Simulation summary

| Compound | Space group | System | Theory | Result | measured |
|---|---|---|---|---|---|
| ScBiAl2O6 | No. 146 | - | MACE-MPA-0 (machine-learned potential) | shear modulus (VRH average) 86.04 GPa; aggregate Young's modulus Y (VRH) 216.3 GPa; Γ-point frequency of the computational cell's topmost phonon branch 704.8 cm-1; energy relative to the composition-weighted average of BiAlO3 and ScAlO3 in their R3c forms 36.13 meV/atom; polycrystalline Poisson's ratio ν (Hill average) 0.257; isotropic aggregate VP 6.511 km s⁻¹ | - |
| 18R-ZnS | R3m | Cu substituting for Zn (site 6 of 6), 5.56% Cu | PBEsol | unit-cell edge length a 3.778 Å; unit cell dimension c 55.67 Å; average of the 4 shortest interatomic distances from the doping site 2.267 Å; relative variation of the volume per atom -0.766 % | - |
| AlN | F-43m | (110) surface, 18.6 Å film | HSE06 | computed minimum direct energy gap 4.194 eV | AlN (F-43m): smallest direct gap = 5.93 eV (film, spectroscopic ellipsometry) |
| Hf4TaNb3Re4 | P2/m | - | PBEsol | average distance from Nb to its 6 nearest neighbors 2.687 Å; average distance from Ta to its 6 nearest neighbors 2.687 Å | - |